| crystal | symmetry | case | experiment | theory | calculated band gap [eV] |
|---|---|---|---|---|---|
| LaRh | No. 11 | - | - | N12 | 0.00 |
| B2 PdCu | Pm-3m | at 12 GPa | PdCu (Pm-3m) at ambient pressure: band gap = 0 eV (metallic, no gap) | HSE06 hybrid DFT | 0.00 |
| Ga2Al2N3As | No. 35 | on the lattice of Ga2Al2N3P | - | HSE06 hybrid DFT | 0.30 |
| Li2InGaO4 | I-4 | - | - | r2SCAN+D3(BJ)-ATM | 2.87 |
| B3N2P | No. 119 | at 10 GPa | - | HSE06 hybrid DFT | 2.31 |
| La4Sb2S3 | No. 164 | - | - | HSE06+D3(BJ) | 0.67 |
| rhombohedral Bi | - | +1.6% biaxial strain in the (11-20) plane, other dimensions held | unstrained Bi (R-3m): smallest direct gap = 0.01 eV (0 K, L-point gap of a semimetal, indirect band overlap) | HSE12 | 0.00 |
| La2W4SiGe3C2 | No. 107 | -1.6% uniaxial strain along [110] | - | rMS-RPBEl | 0.00 |
| MnSiO3 | No. 148 | +1.6% biaxial strain in the (0001) plane, other dimensions held | - | HSE06 hybrid DFT | 5.07 |
| Sc6AlGaSi4 | No. 12 | -0.8% biaxial strain in the (001) plane | - | GGA-PBEsol | 0.00 |
| vacancy-ordered double perovskite Cs2PbCl6 | No. 225 | on the lattice of Cs2GeCl6 | - | CAM-B3LYP | 5.51 |
| SnCSi | No. 164 | - | - | GGA-PBEsol | 0.00 |
| BaLaZn2Ge2 | No. 164 | on the lattice of BaLaZn2Si2 | - | HSE06 hybrid DFT | 0.00 |
| PbSnTe2 | No. 160 | +2.4% uniaxial strain along [1-100] | - | HISS | 0.76 |
| Hf4SiC2P | No. 187 | - | - | BEEF-vdW | 0.00 |
| Ag2Au2SeS | Pm | - | - | DFT-LDA | 0.90 |
| NaAgCdGeSe4 | No. 82 | - | - | DD-RSH-CAM | 2.29 |
| Ba2CaO3 | C2/c | +2.4% shear strain between [001] and [010] | - | HSE06 hybrid DFT | 4.52 |
| Cd3ZnS3Te | No. 160 | - | - | GGA-PBEsol | 0.73 |
| Bi2O2Se | No. 139 | - | - | HSE06 hybrid DFT | 1.08 |
| CaHfPt2 | No. 123 | on the lattice of CaHfNi2 | - | AM05 | 0.00 |
| Ba2SrH3O3Br3 | R3 | - | - | HSE06 hybrid DFT | 5.52 |
| BaAs | No. 187 | on the lattice of BaSb | - | DFT-LDA | 0.00 |
| CaMgS2 | P4/mmm | - | - | GGA-PBEsol | 2.14 |